Calculated properties

We ran GW (G0W0 from PBE) on KO₃Br [R3m] (under biaxial strain of -2% in the (0001) plane) and found that its computed lowest direct band-gap energy E_dir is 6.550 eV.
When InTe-II is calculated with r2SCAN+D3(BJ) (remark: doubtful), the energy relative to the P63/mmc phase is 49.47 meV/atom.
We ran LDA on TiNb₂Ta₂C₅ [Cm] and found that its density of states within about 0.2 eV of the Fermi energy is 0.312 states/eV per atom.
When AlGa3O6 [Cm] is calculated with PBE (remark: without LO-TO splitting), the highest phonon wavenumber at q = 0 (without LO–TO splitting) is 736 cm^-1.
We ran PBEsol on ZnCdEuP₂ [P3m1] (under biaxial strain of +3% in the (112̄0) plane, other dimensions fixed) (remark: doubtful) and found that its density of states within about 0.2 eV of the Fermi energy is 0.350 states/eV per atom and its spin polarization around the Fermi energy is 85.21 %.
We ran PBE on ordered Zr₀.₅Ti₀.₅Si [Pmn2₁] (under biaxial strain of +2.4% in the (001) plane) and found that its volume is 16.9 Å³ per atom.
When AlGa₂PAs₂ [P3m1] is calculated with HSE06@PBE, the computed energy band gap is 1.88 eV.
We ran PBE on a sheet of GeBiSbTe₄ (+1.5% uniaxial strain along the shortest lattice vector) and found that its computed energy band gap is 0.78 eV.
When Al₃As₂Sb [Cm] (under biaxial strain of +2% in the (001) plane) is calculated with LDA, the computed energy band gap is 1.09 eV.
When Zn₉Co₂K [P6/mmm] (under an applied pressure of 6 GPa) is calculated with PBEsol, the density of states within about 0.4 eV of the Fermi energy is 0.660 states/eV per atom.
When tetragonal Mn₂Sb [P4/nmm] (uniaxial strain ε = +3% along [001]) is calculated with PBE, the density of states within about 0.4 eV of the Fermi energy is 0.831 states/eV per atom, the largest single-site spin moment (m_max) is 3.215 Bohr magnetons and the σ_uniaxial (tensile > 0) is 2.979 GPa. When unstrained Mn2Sb (Cu2Sb type, P4/nmm) is measured, the ordered moment is 2.13 μB (for Mn, site M(I)).
We ran PBEsol on InAlP2 [P-4m2] (-1.5% biaxial strain in the (001) plane) and found that its softest optical mode frequency at q = 0 (negative if unstable) is 92.53 cm^-1 and its average electronic part of the relative permittivity is 9.493.
We ran PBEsol on Al₂Ti₄CN [P3̄m1] (under an applied pressure of 2.5 GPa) and found that its change in cell volume is -1.558 %.
We ran PBEsol on ScRbOSe [Pmm2] and found that its softest optical mode frequency at q = 0 (negative if unstable) is 64.74 cm^-1.
When CuAu-ordered In₀.₅Ga₀.₅Sb is calculated with PBEsol, the unit-cell edge length a is 4.463 Å, the c is 6.334 Å, the ρ is 5.633 g/cm^3, the ⟨dNN⟩ is 2.706 Å, the d_min(Sb–first shell) is 2.675 Å and the longest Sb–neighbour distance in the first coordination sphere is 2.801 Å.
When rock-salt KI is calculated with PET-MAD-S 1.6 (machine-learned potential), the volume is 44.3 Å³ per atom. In the lab, KI (Fm-3m) shows a volume of 43.78 Å³/atom (diffraction).